First-principles data

A nanosheet of Ga2TeSe [R3m] (number of layers: 2) was studied in r2SCAN+D3(BJ) (remark: doubtful), where its electron affinity equals 4.47 eV.
Mg2PCl [P-6m2] was studied in PBEsol (remark: doubtful), where its mean electronic relative permittivity equals 5.303 and its long-wavelength refractive index (mean over directions) equals 2.303.
Within PBE, a neutral Al monovacancy (VAl) (site 2 of 2) in InAl2P3 [P3m1] (supercell of 24 atoms) (remark: doubtful: the moment doesn't fit the electron count, so bands are partly filled on this k-mesh) is found to have a theoretical widest gap near the Fermi level of 1.190 eV and a theoretical gap between filled and empty levels of 0.000 eV.
P replacing C (PC) (next to 3 Mo and 3 W) in W2MoC3 [P-6m2] (8.33% P substitution) was studied in r²SCAN, where its density of states within about 0.4 eV of the Fermi level equals 0.159 states/eV per atom.
Within r²SCAN, Al5BO [C2] is found to have a formation energy of -0.45 eV per atom.
A (100) slab of SnGeO4 [Cmmm] (film 9.7 angstroms in thickness) was studied in PBEsol, where its ionization energy equals 7.77 eV.
The (0001) surface of ilmenite-type MgGeO3 [R-3] (18.3 Å film) was studied in r²SCAN, where its ionization energy equals 6.13 eV.
Co2NiSi6 [P-3m1] was studied in r2SCAN+rVV10, where its density of states within about 0.2 eV of the Fermi level equals 0.209 states/eV per atom.
A nanosheet of Pt4Tl2Bi3I3 [Cm] (number of layers: 2) was studied in LDA, where its theoretical smallest direct gap equals 0.799 eV.
A sheet of Sb2Se3 [Pnma] (2 layers) was studied in BLYP+D3, where its cleavage energy equals 0.51 J/m².
Al2NP [P3m1] was studied in PBE, where its volume equals 15.3 Å³ per atom.
A (110) slab of thortveitite-type indium pyrosilicate (film 5.2 angstroms in thickness) was studied in PBE+D3(BJ), where its ionization energy equals 7.38 eV.
A (110) slab of manganese aluminum [P4/mmm] (film 3.9 angstroms in thickness) was studied in PBEsol, where its magnetic moment equals 1.26 μB per atom.
Ge3STe2 [Cm] was studied in GLLB-SC (remark: doubtful), where its electron effective mass equals 0.18 electron masses.
A neutral In-on-Sb antisite (site 1 of 2) in In3PSb2 [P3m1] (24-atom cell, from the pure elements) was studied in MACE-MPA-0 (machine-learned potential), where its formation energy equals 0.94 eV.
A neutral interstitial O atom (O_i) in Hf4C3N [Pm-3m] (supercell size: 32 atoms, reference: pure elements) was studied in SCAN (remark: doubtful: it includes the strain energy of another functional's geometry), where its formation energy equals 0.18 eV.
Within PBE, yttrium nickel borocarbide [I4/mmm] is found to have a density of states within about 0.2 eV of the Fermi level of 0.474 states/eV per atom.
Within PBEsol, O substituting for F (site 1 of 4) in CaPbF4 [P21/m] (12.5% O) (remark: doubtful) is found to have a lattice constant a of 6.112 Å and a lattice constant b of 3.656 Å.
Ge2Sn3SiN8 [C2] was studied in SevenNet-l3i5 (machine-learned potential), where its formation energy equals 0.01 eV per atom.
A (10-10) slab of hafnium(III) nitride [P6_3/mmc] (film 5.4 angstroms in thickness) was studied in PBEsol, where its surface energy equals 2.32 J/m².
Within PBEsol, the (110) surface of TiCu2Al [P4mm] (8.3 Å film) is found to have a work function of 4.10 eV.
Within GFN1-xTB (tight binding), In2Ga3AlAs3P3 [P1] is found to have a transverse speed of sound in a polycrystal of 2.513 km/s and an elastic Debye temperature of 292.1 K.
A neutral Ti monovacancy (VTi) in TiTa2NbC4 [P2/m] (supercell size: 32 atoms, reference: pure elements) was studied in PBEsol, where its formation energy equals 5.95 eV.
Within PBEsol, a (010) slab of hafnium zirconate [Pc] (film 10.5 angstroms in thickness) is found to have a mean distance to the nearest neighbour of 2.009 Å, a distance between the film's outermost nuclei of 10.07 Å and a shortest distance between two atoms of 1.979 Å.
Within r²SCAN, the (100) surface of lautite (CuAsS) [Pnma] (17.1 Å film) is found to have an ionization energy of 4.46 eV.
Within SevenNet-0 (machine-learned potential), beta-SbO2 [C2/c] is found to have a formation energy of -1.41 eV per atom. Experimentally, Sb2O4 (phase not stated) has a formation enthalpy of -907.5 kJ/mol (298 K).
The (110) surface of TiTaNb2C4 [P4mm] (11.1 Å film) was studied in PBEsol, where its density of states within about 0.2 eV of the Fermi level equals 0.404 states/eV per atom.
A (110) slab of zinc-blende magnesium monoxide (film 21.2 angstroms in thickness) was studied in MS2, where its ionization energy equals 5.58 eV. As measured, MgO (Fm-3m) has an ionisation energy of 6.7 eV (MIES).
Within PET-OMat-S (machine-learned potential), a (100) slab of Cu2Zn [I4/mmm] (film 3.9 angstroms in thickness) is found to have a surface energy of 1.48 J/m².
cubic BaZrO3 [Pm-3m] was studied in MACE-MPA-0 (machine-learned potential), where its volume equals 15.4 Å³ per atom. When BaZrO3 (Pm-3m) is measured, the volume is 14.73 Å³/atom (diffraction).
A (001) slab of Pd2SiGe [P2_1] (film 5.4 angstroms in thickness) was studied in PBE, where its mean distance to the nearest neighbour equals 2.416 Å, its distance between the film's outermost nuclei equals 4.020 Å and its shortest distance between two atoms equals 2.364 Å.
A nanosheet of Nb4Te3SSe4 was studied in LDA, where its formation energy equals -0.69 eV per atom.